First-principles data

With r²SCAN, we obtain for chalcopyrite AIS [I-42d] (-1% axial strain in the [100] direction) (remark: without LO-TO splitting) a highest zone-center phonon frequency of 324 cm⁻¹.

With r²SCAN, we obtain for CaPtSi [P4/nmm] a density of states within about 0.2 eV of the Fermi level of 0.522 states/eV per atom, a Drude plasma energy (mean over directions) of 4.532 eV, a Drude plasma energy (in the basal plane) of 5.205 eV, a Drude plasma energy (along c) of 2.729 eV, a resistivity times mean free path, ρλ (mean over directions) of 13.72 10⁻¹⁶ Ω m² and a resistivity times mean free path, ρλ (in the basal plane) of 10.35 10⁻¹⁶ Ω m².

Calculations on SrPtAs [P-6m2] with r²SCAN yield a volume of 23.7 Å³ per atom.

With GGA-PBEsol, we obtain for La3YIn4O12 [Pm] a hole mass (harmonic mean over directions) of 1.085 m_e, a shear modulus (Hill average) of 57.84 GPa, a Young's modulus (Hill average) of 154.3 GPa, a highest zone-centre vibration of the computed cell of 591.2 cm⁻¹, an energy of mixing from LaInO3 and YInO3 in the Pnma structure of 4.809 meV/atom and a Poisson's ratio (Hill average) of 0.334.

With GGA-PBEsol, we obtain for ZnCdSn2O6 [R3] a lowest optical phonon at the zone centre (negative if imaginary) of 97.50 cm⁻¹.

With HSE, we obtain for Rb2WO2F4 [C2/m] (fixed K2WO2F4 cell) a calculated smallest direct gap of 4.245 eV.

Calculations on Y2CS [R3m] (-2.25% equibiaxial strain in (11-20)) with MS1 yield an energy relative to the unstrained cell of 15.11 meV/atom and a mean in-plane stress, positive in tension of -5.573 GPa.

Calculations on Li2PbI4 [C2/m] with GGA-PBEsol (remark: without LO-TO splitting) yield a highest zone-center phonon frequency of 307 cm⁻¹.

With GGA-PBEsol, we obtain for AgHfVO5 [C2/c] a volume of 14.5 Å³ per atom.

Calculations on Sr4SeTe3 [Cmmm] (fixed Ba4SeTe3 cell) with GGA-PBEsol yield a lowest optical phonon at the zone centre (negative if imaginary) of 48.70 cm⁻¹.

With HSE, we obtain for palladium diantimonide [Pnnm] (-2.4% axial strain in the [010] direction) (remark: without LO-TO splitting) a highest zone-center phonon frequency of 222 cm⁻¹.

With rev-vdW-DF2, we obtain for MgRhZn [Amm2] (+3% biaxial strain in (100), no Poisson relaxation) a density of states within about 0.2 eV of the Fermi level of 0.270 states/eV per atom.

Calculations on Hf4SnPbAs6 [I-42m] (+0.8% equibiaxial strain in (100)) with r²SCAN yield a volume of 20.7 Å³ per atom.

With WC, we obtain for W4VN5 [P-6m2] a volume of 9.8 Å³ per atom.

Calculations on potassium lanthanum sulfide [P6_3/mmc] with r²SCAN+D3(BJ)-ATM yield a volume of 28.8 Å³ per atom. Measurements on KLaS2 (R-3m) find a volume of 28.79 Å³/atom (300 K, diffraction).

With r²SCAN, we obtain for BaAl2Se4 [I4/m] a hole mass (harmonic mean over directions) of 0.957 m_e.